Task: estimate the PBEsol result for MgO (-1.2% (111) biaxial strain).
Answer: VRH Poisson's ratio 0.192, polycrystalline longitudinal elastic wave velocity vl 9.762 km/s, transverse elastic wave velocity in the polycrystal 6.026 km/s and Debye temperature from elastic constants 945.0 K
As measured, unstrained MgO (Fm-3m) has a Poisson's ratio of 0.18 (295 K, Voigt-Reuss-Hill average of measured elastic constants), a longitudinal speed of sound of 9.692 km/s, a transverse speed of sound of 6.04 km/s (isotropic average) and a Debye temperature of 936 K (298 K, from elastic constants).

Task: estimate the PBEsol result for antifluorite Rb2Se in Fm-3m.
Answer: VRH Poisson's ratio 0.302, polycrystalline longitudinal elastic wave velocity vl 2.741 km/s, transverse elastic wave velocity in the polycrystal 1.458 km/s and Debye temperature from elastic constants 139.8 K

Q: What does revPBE+D3 give for cubic SrCl2?
A: The VRH Poisson's ratio is 0.323, the polycrystalline longitudinal elastic wave velocity vl is 4.307 km/s, the transverse elastic wave velocity in the polycrystal is 2.204 km/s and the Debye temperature from elastic constants is 238.1 K.
In the lab, SrCl2 (Fm-3m) shows a Poisson's ratio of 0.327 (fluorite, 298 K, Hill average of single-crystal constants, Brillouin scattering elastic constants), a longitudinal speed of sound of 4.3 km/s (195 K, orientational average), a transverse speed of sound of 2.173 km/s (fluorite, 298 K, isotropic Hill average from single-crystal constants, Brillouin scattering elastic constants) and a Debye temperature of 236.7 K (fluorite, 298 K, from elastic constants, from Hill average velocities, Brillouin scattering elastic constants).

Q: What does PET-OMAD-S (machine-learned potential) give for L12 VIr3?
A: The VRH Poisson's ratio is 0.230, the polycrystalline longitudinal elastic wave velocity vl is 5.641 km/s, the transverse elastic wave velocity in the polycrystal is 3.341 km/s and the Debye temperature from elastic constants is 461.1 K.

Q: What does PBEsol give for PdAsSe in P213?
A: The VRH Poisson's ratio is 0.339, the polycrystalline longitudinal elastic wave velocity vl is 4.703 km/s, the transverse elastic wave velocity in the polycrystal is 2.320 km/s and the Debye temperature from elastic constants is 291.9 K.

Task: estimate the PBEsol result for rock-salt SrS in Fm-3m.
Answer: VRH Poisson's ratio 0.233, polycrystalline longitudinal elastic wave velocity vl 5.159 km/s, transverse elastic wave velocity in the polycrystal 3.044 km/s and Debye temperature from elastic constants 336.5 K

Task: estimate the PBEsol result for maldonite (Au2Bi) (under 4 GPa pressure).
Answer: VRH Poisson's ratio 0.390, polycrystalline longitudinal elastic wave velocity vl 3.392 km/s, transverse elastic wave velocity in the polycrystal 1.438 km/s and Debye temperature from elastic constants 177.6 K
When Au2Bi (cubic Laves phase, Fd-3m) at ambient pressure is measured, the Debye temperature is 153 K (single crystal, calorimetric, low-temperature heat capacity).